## TiNbO4 [Cmmm]
PBE results
volume: 11.4 Å³/atom

## Si2GeC [Cm], +2% uniaxial strain along [010]
PBEsol results
volume: 15.2 Å³/atom

## Th2CeO6 [Immm], uniaxially strained by +1.6% along [001]
MACE-MPA-0 (machine-learned potential) results
volume: 14.5 Å³/atom

## Ga4AlN5 [I-4]
PBEsol results
volume: 11.2 Å³/atom

## cubic perovskite LaAlO3, biaxially strained by +1.5% in the (001) plane
PET-OMAD-S (machine-learned potential) results
volume: 11.1 Å³/atom
experimental value: unstrained LaAlO3 (Pm-3m): volume 11.11 Å³/atom (diffraction)

## ordered SnS0.125Te0.875 [Pmmm]
PBEsol results
volume: 30.1 Å³/atom

## NiC3P4 [I-42m], at a pressure of 4 GPa
PBE results
volume: 11.2 Å³/atom

## Zn6SeTe5 [P3m1], -2% uniaxial strain along [1-100]
vdW-DF-cx results
volume: 27.2 Å³/atom

## CoNiGeSi [P21/m], biaxially strained by -1% in the (010) plane
PBEsol results
volume: 12.2 Å³/atom

## MgZn5O6 [P-4m2]
PBE results
volume: 12.3 Å³/atom

## Zn2HfSnN4 [Pc], -0.75% uniaxial strain along [010]
PET-MAD-S 1.6 (machine-learned potential) results
volume: 13.4 Å³/atom

## MnFePt3Ni3 [P-4m2], biaxially strained by -1.5% in the (001) plane
PBE results
volume: 13.1 Å³/atom

## In5Al3P7As [Cm]
PBEsol results
volume: 23.7 Å³/atom

## HfSn3Te8 [R-3m]
PBE results
volume: 33.6 Å³/atom

## cubic perovskite SrFeO3 [Pm-3m]
r2SCAN results
volume: 11.3 Å³/atom

## L12 CoNi3 [Pm-3m]
r2SCAN results
volume: 10.6 Å³/atom